DFT results

Compound  Space group  Case  Method  Remark  Result  measured
ZrTiSi2  Pmn21  neutral Zr vacancy, 32-atom cell, from the pure elements  PET-MAD-S 1.6 (machine-learned potential)  -  formation energy 3.76 eV  -
orthorhombic platinum monosilicide  -  neutral Si monovacancy, under -2% of biaxial strain in the (001) plane, 32-atom cell  PBEsol  -  mean outward shift of the defect site's first shell of neighbours -0.024 Å; largest shift of a host atom 0.157 Å  -
MnCo₂Ni  Pmm2, #25  (110) face, 6.1 Å film  r2SCAN+rVV10  -  magnetic moment 2.04 μB/atom  -
Fe2InSb  P21  -  PBEsol  -  volume 15.7 Å³/atom  -
L10 iron platinum  -  (101) face, 13.1 Å film  PBEsol  -  surface energy 2.11 J/m2  -
low quartz (silicon(IV) oxide)  -  -  non-SCC DFTB (tight binding)  -  volume 12.3 Å³/atom  volume 12.54 Å³/atom (diffraction)
Ge₃Si₃N₈  R3, #146  neutral Ge monovacancy, 28-atom cell, from the pure elements  PBE  doubtful: it includes the strain energy of another functional's geometry  formation energy 7.29 eV  -
SnSi₃  C2/m, #12  (110) face, 11.6 Å film, hydrogen-capped  r²SCAN  -  distance between the film's outermost nuclei other than H 11.04 Å; shortest distance between two atoms other than H 2.347 Å  -
Cu  Fm-3m  W substituting for Cu, 1 in 27  PBE  -  density of states within about 0.4 eV of the Fermi level 0.463 states/eV per atom  -
C49 hafnium digermanide  -  (001) face, 7.4 Å film  SevenNet-0 (machine-learned potential)  -  surface energy 1.18 J/m2  -
AgCuIn₄  I422, #97  -  PET-OMAD-S (machine-learned potential)  -  elastic constant C44 11.89 GPa  -
PbSnZnSe₃  P3m1, #156  neutral Zn monovacancy, 24-atom cell, from the pure elements  PET-OMAD-S (machine-learned potential)  doubtful: it includes the strain energy of another functional's geometry  formation energy 0.89 eV  -
CsCl-type iron rhodium  -  (110) face, 12.6 Å film  RPBE  -  theoretical band gap 0.00 eV  -
Sn3GeO8  Immm  Ga substituting for Sn (site 2 of 2), 1 in 6  mBJ  -  net spin moment of the cell 1 μB; largest spin moment on one atom 0.180 μB  -
InAl₂GaSb₄  Pmm2, #25  -  PBE  -  electron effective mass 0.02 m_e  -
CuSn₄  Ccce, #68  (110) face, 5.7 Å film  PBE  -  surface energy 0.34 J/m2  -